| formula | symmetry | system | method | remark | highest zone-center phonon frequency [cm-1] | measured |
|---|---|---|---|---|---|---|
| SmNd | P6₃/mmc, #194 | - | MACE-MPA-0 (machine-learned potential) | without LO-TO splitting | 75 | - |
| InF₃ | R3̄c, #167 | pressure: 5 GPa | AM05 | without LO-TO splitting | 572 | - |
| YZrCl₂ | - | nanosheet, +2.4% equibiaxial in-plane strain | PBE | without LO-TO splitting | 281 | - |
| MgZnO₂ | Pmc2₁, #26 | +2% [100] uniaxial strain | PET-MAD-S 1.6 (machine-learned potential) | without LO-TO splitting | 558 | - |
| K2NaGaAs2 | Ibam | - | PBEsol | without LO-TO splitting | 225 | - |
| layered hexagonal AlN | - | pressure: 10 GPa | PET-OMAD-S (machine-learned potential) | without LO-TO splitting | 731 | AlN (F-43m): highest zone-centre phonon 646 cm⁻¹ (film, infrared spectroscopic ellipsometry) |
| LaMn4Zn8 | I4/mmm | - | PET-OMat-S (machine-learned potential) | without LO-TO splitting | 275 | - |
| Ta₅MoC₆ | P3̄m1, #164 | - | PET-MAD-S 1.6 (machine-learned potential) | without LO-TO splitting | 630 | - |
| S | P3₁21, #152 | - | PBE+D3(BJ) | without LO-TO splitting | 460 | S (orthorhombic S8, Fddd): highest zone-centre phonon 470 cm⁻¹ (powder, Raman) |
| ZrSSe | - | nanosheet | revPBE | without LO-TO splitting | 306 | - |
| Ge₅Sn₇ | Pmm2, #25 | - | PET-OMAD-S (machine-learned potential) | without LO-TO splitting | 228 | - |
| SnSi₇C₈ | Pm, #6 | - | GFN1-xTB (tight binding) | without LO-TO splitting | 840 | - |
| LiCd | Pm-3m | - | PBEsol | without LO-TO splitting | 318 | - |
| Sn5Ge7 | C2 | - | MACE-MPA-0 (machine-learned potential) | without LO-TO splitting | 211 | - |
| RbZn₄As₃ | P4/mmm, #123 | biaxially strained by -0.75% in the (001) plane | PET-OMat-S (machine-learned potential) | without LO-TO splitting | 213 | - |
| PbZrO₃ | Amm2, #38 | uniaxially strained by +1.5% along [010], zero transverse strain | PBEsol | without LO-TO splitting | 536 | - |